Computed values

r2SCAN meta-GGA gives N2 Si1 Zn1 [P3m1] a calculated minimum direct band gap of 1.041 eV. HSE06@PBE gives Al8 As1 P7 [Cm] ((010) in-plane biaxial strain of -1%) a calculated energy gap of 1.12 eV. DFT (PBE) predicts that monoclinic WO3 [P21/c] (+1.6% biaxial strain in the (001) plane) has a volume of 14.1 Å^3/atom. Experimentally, unstrained WO3 (P21/c) has a volume of 13.22 Å³/atom (diffraction). r2SCAN meta-GGA predicts that I1 K1 Mg1 Ni1 O6 [P312] ((0001) in-plane biaxial strain of +1.2%) has a magnetic moment of 0.20 μ_B/atom. DFT (PBEsol) predicts that La2 O6 Pb1 Zr1 [R32] has an electron effective mass m* of 1.75 m₀. DFT (PBEsol) gives a sheet of As2 S3 (ΔL/L_0 = +2% along the in-plane direction orthogonal to a shortest lattice vector, other dimensions clamped) a strain energy E_s of 0.500 meV/atom and a 2D uniaxial stress σ (positive in tension) of 0.177 N/m. DFT (PBEsol) gives Al2 Ni1 Rh1 [P4/mmm] an electronic density of states near the Fermi level (within about 0.2 eV) of 0.427 states/eV per atom and an average Fermi velocity of 4.721 10⁵ m/s. CHGNet 0.3.0 (machine-learned potential) predicts that Sc2CdS4 thiospinel has a volume of 22.7 Å^3/atom. revPBE predicts that L12 Pd3Fe has a volume of 15.0 Å^3/atom. r2SCAN+D3(BJ) gives H4 Mg3 O5 [P-3m1] a volume of 8.0 Å^3/atom. rigid-ion Morse (force field) predicts that BaAl2TiO6 [P4/mmm] (remark: without LO-TO splitting) has a maximum zone-center phonon frequency (no LO-TO splitting) of 856 cm⁻¹. rSCAN gives C2 K2 Pd1 [P-3m1] (ε = +2.4% along [0001], all other strain components zero) a strain energy E_s of 9.137 meV/atom and a stress along the uniaxial loading direction (positive for tension) of 5.456 GPa. DFT-LDA predicts that Al1 In1 O3 [Pm-3m] has a VRH Poisson's ratio of 0.302, a polycrystalline longitudinal elastic wave velocity v_l of 7.150 km s⁻¹, a polycrystalline shear wave velocity of 3.805 km s⁻¹ and a Debye temperature from elastic constants of 594.9 K. DFT (PBEsol) gives La1 O3 Sc1 [P3m1] a reciprocal of the direction-averaged inverse hole effective mass of 1.982 m₀. LDA (VWN) predicts that Ir1 O4 Ti1 [Cmmm] (+1% strain applied along the [001] axis) has a calculated energy gap of 0.00 eV. PET-OMAD-S+D3(BJ) (machine-learned potential) predicts that As1 In3 P1 Sb1 [Imm2] has a softest optical mode frequency at q = 0 (negative if unstable) of 37.38 cm⁻¹.